First-principles data

Calculations on La2GaAlO6 (P4/mmm) with LDA yield a computed smallest valence-to-conduction band gap at the same k-point of 3.555 eV.
With PW91, we obtain for a freestanding sheet of SnMgO2 (tin magnesium oxide) a computed smallest valence-to-conduction band gap at the same k-point of 3.158 eV.
Calculations on NaH2AlCO5 (Imma, #74) with PBE0@PBE yield a computed smallest valence-to-conduction band gap at the same k-point of 8.131 eV.
With GGA-PBEsol, we obtain for In2Ga3P2As3 (Imm2, #44) (-1.5% uniaxial strain parallel to [001]) a computed smallest valence-to-conduction band gap at the same k-point of 0.326 eV.
Experimentally, unstrained AlN (2H, P63mc) has a band gap of 6.2 eV (300 K). Calculations on wurtzite AlN (P63mc, #186) (uniaxially strained by +1% along [1-100], zero transverse strain) with HSE06@PBE yield a computed smallest valence-to-conduction band gap at the same k-point of 5.414 eV.
Calculations on GeSi3 (Pmn21) (+3% biaxial strain in the (010) plane, other dimensions held) with GW (G₀W₀@PBE) yield a computed smallest valence-to-conduction band gap at the same k-point of 0.939 eV.
Calculations on MgGe3O7 (C2) with HSE06@PBE yield a computed smallest valence-to-conduction band gap at the same k-point of 4.859 eV.
With GGA-PBEsol, we obtain for Zn4S3Te (P3m1, #156) a computed smallest valence-to-conduction band gap at the same k-point of 0.189 eV.
Experiment gives unstrained SnS2 (CdI2 type, P-3m1) a smallest direct gap of 2.88 eV (single crystal, forbidden direct transitions, optical absorption). With HSE06@PBE, we obtain for SnS2 (tin sulfide) (Fd-3m, #227) (+2.25% biaxial (001) strain at constant perpendicular cell length) a computed smallest valence-to-conduction band gap at the same k-point of 2.042 eV.
With HSE06@PBE, we obtain for Sn2Si3 (tin silicide) (C2/m, #12) (sheared by +3.6% between the [001] and [010] axes) a computed smallest valence-to-conduction band gap at the same k-point of 0.760 eV.
With HSE06@PBE, we obtain for SnGeSiN4 (Pm) (-3.6% biaxial strain in the (100) plane, other dimensions held) a computed smallest valence-to-conduction band gap at the same k-point of 3.290 eV.
With vdW-DF-cx, we obtain for a freestanding sheet of Y2S3 (yttrium sulfide) (at the lattice parameters of Y2Se3) a computed smallest valence-to-conduction band gap at the same k-point of 2.740 eV.
Calculations on In2GaAlSbAs3 (Pmm2, #25) (+2% uniaxial strain parallel to [010]) with vdW-DF-cx yield a computed smallest valence-to-conduction band gap at the same k-point of 0.181 eV.
Calculations on Rb2Cs2PCl (R-3m) with r²SCAN yield a computed smallest valence-to-conduction band gap at the same k-point of 0.444 eV.
With SCAN, we obtain for Ge-III (-0.75% uniaxial strain parallel to [110]) (remark: doubtful: the k-points may have missed a band edge, or a crossing of bands) a computed smallest valence-to-conduction band gap at the same k-point of 0.468 eV.
Calculations on MoSTe (P-3m1, #164) with HSE06 yield a computed smallest valence-to-conduction band gap at the same k-point of 1.847 eV.
With rSCAN, we obtain for Pb3CdSe4 (lead cadmium selenide) (C2/m, #12) ((100)-plane biaxial strain: +3%) a computed smallest valence-to-conduction band gap at the same k-point of 1.261 eV.
Calculations on YAlO3 (yttrium aluminum oxide) (R-3, #148) (at 8 GPa) with HSE06@PBE yield a computed smallest valence-to-conduction band gap at the same k-point of 6.817 eV.
Measurements on SiO2 (P42/mnm) find an optical gap of 8.75 eV (single crystal, 290 K, optical absorption threshold). With revPBE, we obtain for SiO2 (P6222, #180) a computed smallest valence-to-conduction band gap at the same k-point of 5.912 eV.
When unstrained LaAlO3 (perovskite, R-3c) is measured, the band gap is 5.6 eV. Calculations on cubic LaAlO3 (+2% biaxial (111) strain at constant perpendicular cell length) with rSCAN yield a computed smallest valence-to-conduction band gap at the same k-point of 3.944 eV.
Calculations on Ge2BiSb3Te8 (Pm, #6) (-2.4% biaxial (001) strain at constant perpendicular cell length) with rev-vdW-DF2 (remark: doubtful: the gap is so narrow that the bands may be crossed or inverted) yield a computed smallest valence-to-conduction band gap at the same k-point of 0.048 eV.
With GW (G₀W₀@PBE), we obtain for Al4Sb3As (P-43m, #215) a computed smallest valence-to-conduction band gap at the same k-point of 1.463 eV.
With PW91, we obtain for ScGaN2 (P3m1) a computed smallest valence-to-conduction band gap at the same k-point of 2.336 eV.
Experimentally, InP (P63mc) has a band gap of 1.42 eV (nanostructure, 300 K, photoluminescence). With HSE06, we obtain for InP (P63mc) (on the lattice of InAs) a computed smallest valence-to-conduction band gap at the same k-point of 0.558 eV.
With LDA, we obtain for Al2AsSb (R3m, #160) a computed smallest valence-to-conduction band gap at the same k-point of 0.431 eV.
Calculations on GeSi3O8 (C2) with HSE06@PBE yield a computed smallest valence-to-conduction band gap at the same k-point of 6.832 eV.
Calculations on SnGeSi2O8 (Pmmm, #47) with PBE0@PBE yield a computed smallest valence-to-conduction band gap at the same k-point of 4.405 eV.
Experiment gives CaTiO3 (orthorhombic perovskite, Pnma) a smallest direct gap of 3.5 eV (Gamma-Gamma, approximate). With WC, we obtain for cubic CaTiO3 (Pm-3m) a computed smallest valence-to-conduction band gap at the same k-point of 2.332 eV.
Calculations on SnGeSiO6 (P2, #3) with HSE06 yield a computed smallest valence-to-conduction band gap at the same k-point of 4.525 eV.
Calculations on a freestanding sheet of As2Br2ClI3 with GGA-PBE yield a computed smallest valence-to-conduction band gap at the same k-point of 2.409 eV.
With r2SCAN0, we obtain for Pb5Se3Te2 (C2/m, #12) (-2.4% biaxial (0001) strain at constant perpendicular cell length) a computed smallest valence-to-conduction band gap at the same k-point of 1.496 eV.
Calculations on GaAl2Sb3 (gallium aluminum antimonide) (Imm2, #44) with LDA yield a computed smallest valence-to-conduction band gap at the same k-point of 0.518 eV.